When CdGeO3 (space group Pnma) (on the lattice of CdSnO3) is calculated with GGA-PBEsol, the theoretical band gap is 0.00 eV.
When BaSnO3 (space group R-3) is calculated with r²SCAN, the cell volume per atom is 16.2 Å3/atom. In the lab, BaSnO3 (Pm-3m) shows a volume of 13.87 Å³/atom (diffraction).
We ran r²SCAN on CdMnTe2 (space group Cm) (+2% biaxial strain in the (001) plane) and found that its electron effective mass m* is 0.16 m0.
When CoPd4In (space group Cmmm) (on the lattice of AuPd4In) is calculated with PET-OMat-S (machine-learned potential), the K0 is 99 GPa.
When P4SeO7 (space group P-1) (at 2 GPa) is calculated with TASK (remark: doubtful), the directional harmonic mean hole mass ⟨1/mh*⟩⁻¹ is 2.285 m0.
We ran PET-OMat-S (machine-learned potential) on CoAl2SO8 (space group Cmmm) (+0.8% biaxial strain in the (001) plane) and found that its cell volume per atom is 8.8 Å3/atom.
We ran r²SCAN on La2CuAu3Sn4 (space group P-4m2) (-1.6% biaxial strain in the (110) plane) and found that its average DOS within approximately ±0.2 eV of the Fermi level is 0.363 states/eV per atom, its strain energy is 5.531 meV/atom and its mean in-plane normal stress in the tension-positive convention is -2.193 GPa.
We ran HSE06 on Nb2GeAs3 (space group P-4m2) and found that its enthalpy of formation is -0.52 eV/atom.
When Co3Ni (space group I4/mmm) is calculated with PBEsol+SOC, the total magnetic moment per atom is 1.38 Bohr magnetons per atom.
We ran GFN1-xTB (tight binding) on Si3GeSn2 (space group P3m1) (-1% biaxial strain in the (0001) plane) and found that its cell volume per atom is 25.2 Å3/atom.
When ZrS (space group P4/nmm) is calculated with LDA, the average DOS within approximately ±0.2 eV of the Fermi level is 0.716 states/eV per atom and the average Fermi velocity is 4.503 10⁵ m/s.
We ran HSE06 on Zr2SnSe6 (space group C2/m) (remark: doubtful: it includes the strain energy of another functional's geometry) and found that its enthalpy of formation is -1.13 eV/atom.
We ran GGA-PBEsol on A-La2O3 (-2% biaxial strain in the (11-20) plane) and found that its strain along the (11-20) plane normal is 2.080 %.
When ScAg3As2O8 (space group C2/m) (+2.4% biaxial strain in the (100) plane) is calculated with r²SCAN (remark: doubtful), the directional harmonic mean hole mass ⟨1/mh*⟩⁻¹ is 3.676 m0.
When Ti3TaC3 (space group Cmcm) is calculated with GFN1-xTB (tight binding), the minimum optical phonon frequency ω_min at the Γ point (imaginary modes negative) is 129.6 cm^-1.
We ran LDA on Mn2C (space group Pnnm) (spins 90° spiral) and found that its average DOS within approximately ±0.4 eV of the Fermi level is 1.279 states/eV per atom and its largest single-site spin moment (m_max) is 0.000 Bohr magnetons.